r2SCANh gives LiNaNb2O6 in R3 a calculated band-gap energy of 5.3 eV. DFT (PBEsol) gives Ga substituting for Si in orthorhombic PtSi in Pnma (12.5% Ga) a unit cell dimension a of 5.576 angstrom, a b lattice parameter of 3.595 angstrom, a unit-cell parameter c of 5.969 angstrom, a mean dopant-site bond length (CN = 8) of 2.644 angstrom and a ΔV/V (per-atom volumes) of 0.442 %. PET-MAD-S 1.6+D3(BJ) (machine-learned potential) predicts that 1T-SnSe2 in P-3m1 has an average volume per atom of 26 Å³/atom. As measured, it has a volume of 25.64 Å³/atom (diffraction). r2SCAN+D3(BJ) predicts that a neutral S vacancy (site 3 of 5) in a sheet of W2MoS5Se (27-atom cell, from the pure elements) has an E_f of 3.2 eV. HSE06@PBE predicts that the (11-20) face of AsBGaSb in R3m (d_slab = 7.7 Å) has a calculated minimum vertical band gap of 1.575 eV. SevenNet-0 (machine-learned potential) predicts that an Al_i[0] center in AlNTi2 MAX phase (32-atom supercell, referenced to the pure elements) has an E_f of 2.1 eV. DFT (PBEsol) gives a neutral Nb vacancy in TaNbAl6 in P4/mmm (32-atom cell, from the pure elements) (remark: doubtful: it includes the strain energy of another functional's geometry) an E_f of 2.7 eV. DFT (PBE) predicts that the (001) face of AlBiCo2 in P21 (d_slab = 15.0 Å) has a vacuum work function of 4.0 eV.